DFT results

## intermetallic Co2RhPt (P4/mmm, tetragonal)
DFT (r2SCAN) results
formation energy: -0.07 eV per atom

## Na2Li7Mg3Au6In3Sn3 (P3m1, trigonal)
r2SCAN+rVV10 results
formation energy: -0.47 eV per atom

## InTa2Se4 (Pmm2)
r2SCAN+rVV10 results
formation energy: -0.82 eV per atom

## BaNi2B2 (Cmcm)
DFT (r2SCAN) results
formation energy: -0.37 eV per atom

## nickel zirconium nitride NiZr2N3 (P2_1/m, monoclinic)
DFT (r2SCAN) results
formation energy: -1.33 eV per atom

## B3 MgTe
r2SCAN+rVV10 results
formation energy: -1.03 eV per atom
measured: MgTe (phase not stated): formation enthalpy = -50 kcal/mol (298 K)

## γ-Ni31Si12
DFT (r2SCAN) results
formation energy: -0.47 eV per atom
measured: formation enthalpy = -1850 kJ/mol, or -0.4459 eV/atom

## calcium gold titanium oxide Ca16AuTi15O48 (P1, triclinic)
r2SCANh results
formation energy: -3.30 eV per atom

## TmCoGa5 (P4/mmm)
DFT (r2SCAN) results
formation energy: -0.45 eV per atom

## Y2MgCd3As2Se4 (Cm, monoclinic)
r2SCAN+rVV10 results
formation energy: -1.18 eV per atom

## Pd12ZnSb3 (P4/mmm)
DFT (r2SCAN) results
formation energy: -0.38 eV per atom

## sodium copper oxide NaCuO2 (P2_1/c, monoclinic)
r2SCAN+U+rVV10 results
formation energy: -1.14 eV per atom

## potassium scandium oxide KScO2 (I-42d, tetragonal)
hybrid DFT (HSE06) results
formation energy: -2.80 eV per atom

## intermetallic Nb5WBi2 (P4mm, tetragonal)
DFT (r2SCAN) results
formation energy: 0.01 eV per atom

## CaUO4 (R-3m)
DFT (r2SCAN) results
formation energy: -3.48 eV per atom
measured: formation enthalpy = -1998.3 kJ/mol (298 K)

## Pd2GeSi (P2_1/m, monoclinic)
DFT (r2SCAN) results
formation energy: -0.47 eV per atom

## BaHfTe3 (Pnma)
r2SCAN+rVV10 results
formation energy: -1.43 eV per atom

## CsC6O3NH4 (P21/c)
DFT (r2SCAN) results
formation energy: -0.60 eV per atom

## CoCuZnGa (F-43m)
DFT (r2SCAN) results
formation energy: -0.08 eV per atom

## Y2RuTe2 (P-3m1)
r2SCAN+rVV10 results
formation energy: -0.62 eV per atom

## iron gallium boride Fe2GaB2 (Cmcm, orthorhombic)
DFT (r2SCAN) results
formation energy: -0.15 eV per atom

## 2H-TaS2 (P63/mmc)
r2SCAN+rVV10 results
formation energy: -1.21 eV per atom
measured: formation enthalpy = -354 kJ/mol (powder, Kubaschewski's thermochemical tables)

## Be2SeS (R3m)
hybrid DFT (HSE06) results
formation energy: -1.05 eV per atom

## NbSeS (Pnma, orthorhombic)
r2SCAN+rVV10 results
formation energy: -1.11 eV per atom